DFT results

Within revTPSS, titanium aluminide in No. 123 (at the lattice parameters of MnAl) is found to have a density of states within about 0.2 eV of the Fermi level of 0.781 states/eV per atom and a mean Fermi velocity of 4.068 10⁵ m/s.
Within HSEsol, a 2D slab of GeBiInS4 (remark: doubtful) is found to have an electron affinity of 5.7 eV.
Within r2SCAN meta-GGA, α2-trititanium aluminide (-0.75% (0001) biaxial strain) is found to have an energy relative to the unstrained cell of 1.823 meV/atom and a mean in-plane stress, positive in tension of -1.804 GPa.
Within WC, sodium gold bromide (NaAuBr2) in No. 166 (pressurized to 2 GPa) is found to have an electron effective mass of 0.23 m_e.
barium calcium titanium oxide (BaCaTi2O6) in No. 160 was studied in GGA-PBE, where its computed smallest direct gap equals 2.511 eV.
When unstrained ZnS (F-43m) is measured, the volume is 19.84 Å³/atom (diffraction). zinc-blende ZnS in F-43m (+3% biaxial strain in the (001) plane) was studied in Stillinger-Weber (force field), where its volume equals 20 Å³/atom.
tungsten ruthenium oxide (WRuO4) in No. 187 was studied in PBE+D3(BJ), where its lowest optical phonon at the zone centre (negative if imaginary) equals -449.8 cm⁻¹.
europium ruthenium silicide (Eu2Ru5Si9) in No. 139 was studied in PBE+U, where its largest spin moment on one atom equals 6.650 μB.
cadmium tin selenide (CdSn5Se6) in No. 25 was studied in rVV10, where its volume equals 28 Å³/atom.
Within GGA-PBE, the Fe-Pt compound Fe3Pt2 in No. 123 (ferromagnetic order) is found to have a density of states within about 0.4 eV of the Fermi level of 0.801 states/eV per atom, a spin polarisation near the Fermi level of -41.11 % and a largest spin moment on one atom of 2.973 μB.
Within PBE0@PBE, Ga4Se3S in P3m1 (-3.6% biaxial strain in the (0001) plane, other dimensions held) is found to have a computed smallest direct gap of 3.204 eV.
CdZnS2 in P3m1 (-1% biaxial strain in the (11-20) plane) was studied in GGA-PBEsol, where its strain normal to the (11-20) plane equals 1.071 %.
vanadium niobium carbide (VNbC2) in No. 174 was studied in PET-OMat-S (machine-learned potential), where its shear modulus (Hill average) equals 94.93 GPa, its Young's modulus (Hill average) equals 250.9 GPa, its elastic constant C11 equals 319.5 GPa, its elastic constant C12 equals 197.6 GPa, its elastic constant C13 equals 140.9 GPa and its elastic constant C33 equals 533.5 GPa.
magnesium tantalum niobium oxide (MgTaNbO6) in No. 113 (-2.4% uniaxial strain parallel to [001]) was studied in r2SCAN meta-GGA, where its volume equals 11 Å³/atom.
Within PBE0, YBaPI2 in No. 187 (pressurized to 6 GPa) is found to have a computed smallest direct gap of 2.005 eV.
hafnium oxide in No. 137 (-1% uniaxial strain parallel to [001]) was studied in PET-OMAD-S (machine-learned potential), where its lowest optical phonon at the zone centre (negative if imaginary) equals 97.88 cm⁻¹.
Within SCAN, magnesium manganese oxide (MgMnO2) in No. 166 (remark: not the ground state; doubtful: it includes the strain energy of another functional's geometry) is found to have a formation energy of -2.5 eV/atom.
Within optB86b-vdW, ordered Si0.5Ge0.5 in No. 194 (remark: doubtful) is found to have a density of states within about 0.2 eV of the Fermi level of 0.339 states/eV per atom.
Within PET-OMat-S (machine-learned potential), the Mg-Li-Sn compound MgLiSn in No. 216 is found to have a bulk modulus of 43 GPa.
Measurements on Ti (P63/mmc) find a shear modulus of 44.8 GPa (polycrystal, 298 K). Measurements on Ti (hcp) find a Young's modulus of 116 GPa (average). Within PW91, face-centered cubic titanium is found to have a density of states within about 0.2 eV of the Fermi level of 1.731 states/eV per atom, a mean Fermi velocity of 3.388 10⁵ m/s, a shear modulus (Hill average) of 34.55 GPa, a Young's modulus (Hill average) of 93.77 GPa, an elastic constant C11 of 129.9 GPa and an elastic constant C12 of 98.90 GPa.
Within DFT-LDA, ordered Ge0.4Si0.6 in No. 160 is found to have a hole mass (harmonic mean over directions) of 0.139 m_e.
Hg3Sb in Pmmm was studied in GGA-PBEsol, where its longest distance from Sb to its first shell of neighbours equals 3.264 Å.
the Ag-Au-Sn compound Ag2AuSn in No. 25 was studied in LAK (remark: doubtful: it includes the strain energy of another functional's geometry), where its formation energy equals 0.1 eV/atom.
Within MACE-MPA-0 (machine-learned potential), Ca3Sr in Pm-3m is found to have a shear modulus (Hill average) of 6.75 GPa, a Young's modulus (Hill average) of 17.73 GPa, an elastic constant C11 of 18.32 GPa, an elastic constant C12 of 14.48 GPa, an elastic constant C44 of 14.55 GPa and a Poisson's ratio (Hill average) of 0.313.